Computed values

## NaYZnF₆ (R3)
DFT (PBE) results
volume: 16 Å³ per atom

## Bi₂MoO₆ (Pca2₁)
r2SCAN meta-GGA results
magnetic moment per atom: 0.0 μ_B/atom

## Li7N2Br (Amm2)
r2SCAN+rVV10 results
calculated minimum vertical gap between the valence and conduction bands: 2.21 eV

## Ba₄Sr₂Ta₂O₁₁ (P1)
HSE06 hybrid DFT results
volume: 17 Å³ per atom

## Ni₂SiO₄ (Fd3̄m)
HSE06 hybrid DFT results
magnetic moment per atom: 0.0 μ_B/atom

## Mo₂N₂ICl₅ (P1̄)
HSE06 hybrid DFT results
calculated band gap: 1.7 eV

## CsIrS₂ (R3m)
r2SCAN meta-GGA results
optical dielectric constant calculated with r2SCAN: 8.11

## Mg₅B₆O₁₄ (C2/c)
PBE0 results
E_f: -2.7 eV per atom

## orthorhombic GdFeO₃
r2SCAN+U results
maximum atomic magnetic moment μ_max: 6.85 μ_B
magnetization: 0.00 T
E(lowest non-FM order) − E(FM): -113 meV per magnetic atom
expt.: saturation magnetisation = 0.0094 T (orthoferrite, weak net moment)

## Ni₂ZnSn (Fm3̄m)
r2SCAN meta-GGA results
magnetic moment per atom: 0.0 μ_B/atom

## Rb₂Na₃TlO₄ (P2₁/m)
r2SCAN meta-GGA results
crystal density: 4.76 g/cm³
energy relative to competing phases: 6 meV per atom
cohesive energy (E_coh): 3.12 eV per atom

## TaCoSb (F4̄3m)
r2SCAN meta-GGA results
magnetic moment per atom: 0.0 μ_B/atom

## PbF₂ (P6̄2c)
DFT (PBE) results
volume: 17 Å³ per atom
expt.: PbF2 (Fm-3m): volume = 18.02 Å³/atom (diffraction)

## Ca₂NH (Fd3̄m)
DFT (PBE) results
crystal density: 2.45 g/cm³
energy relative to competing phases: -39 meV per atom
cohesive energy (E_coh): 3.63 eV per atom

## CoMoCl5 (C2221)
r2SCAN+U+rVV10 results
magnetic moment per atom: 0.0 μ_B/atom

## CaZn₂P₂ (P3̄m1)
QSGW with the vertex results
vertex-corrected QSGW band gap: 1.82 eV
smallest direct gap in vertex-corrected quasiparticle self-consistent GW: 2.20 eV

## TlSO₃F (P1̄)
rev-vdW-DF2 results
E_f: -1.5 eV per atom

## ordered Mg₀.₅Zn₀.₅S (P4₁2₁2)
DFT (PBE) results
volume: 23 Å³ per atom

## InSBr (P3m1)
r2SCAN+rVV10 results
E_f: -0.9 eV per atom

## Sc₂TiVSi₂ (P4̄m2)
DFT (PBE) results
E_f: -0.7 eV per atom

## TlHg₂GaSe₄ (P4̄2₁c)
r2SCAN meta-GGA results
crystal density: 7.19 g/cm³
energy relative to competing phases: 11 meV per atom
cohesive energy (E_coh): 2.46 eV per atom

## beta-SrCN2 (R-3m)
r2SCAN meta-GGA results
crystal density: 3.08 g/cm³
energy relative to competing phases: -415 meV per atom
cohesive energy (E_coh): 5.73 eV per atom

## SrGa2P2 (R-3m)
r2SCAN meta-GGA results
E_f: -0.8 eV per atom

## VBr₂ (P3̄m1), bands: r2scan
r2SCAN meta-GGA results
frontier d-band width W: 1.18 eV
maximum hopping amplitude t_max of the frontier d bands: 0.208 eV
frontier d-level spread: 0.23 eV